Calculated properties

We ran r²SCAN with spin-orbit coupling on Lu3SbF12 (space group Pm, monoclinic) and found that its r²SCAN spin-splitting energy ΔE at the VBM is 3 meV, its r2SCAN-calculated Rashba SOC parameter α of the VB edge is 0.03 eV Å, its conduction-band-edge spin splitting calculated with r²SCAN is 118 meV, its Rashba parameter at the conduction band minimum (r2SCAN) is 0.37 eV Å and its single-axis share of the spin texture at the conduction band minimum in r²SCAN is 69 %.
When CuB6S3 (space group R-3, rhombohedral) is calculated with HSE06, the theoretical energy band gap is 1.46 eV.
When Be3N2 (Ia-3) is measured, the band gap is 3.8 eV (film, ellipsometry). When hexagonal Be3N2 is calculated with HSE06, the theoretical energy band gap is 4.66 eV.
We ran r²SCAN on Au2NbSe2 (space group Imm2, orthorhombic) and found that its ρ is 10.28 g/cm³, its energy relative to the most stable decomposition products is 181 meV/atom, its E_coh is 4.09 eV per atom and its density of states at the Fermi energy is 0.35 per eV per atom.
We ran r²SCAN+rVV10 on MnTiBr4 (space group P-3m1, trigonal) and found that its ρ is 4.46 g/cm³, its energy relative to the most stable decomposition products is 0 meV/atom and its E_coh is 3.68 eV per atom.
We ran r²SCAN+rVV10 on TaBr4F (space group I4/m, tetragonal) and found that its net spin moment is 0.00 Bohr magnetons per atom.
We ran r²SCAN on Re3MnC (space group P3m1) and found that its mean atomic volume is 12.8 Å^3/atom.
When Ba3Bi2TeO9 (P-3c1) is measured, the volume is 16.41 Å³/atom (diffraction). We ran r²SCAN on Ba3Bi2TeO9 (space group P-3, trigonal) and found that its mean atomic volume is 16.6 Å^3/atom.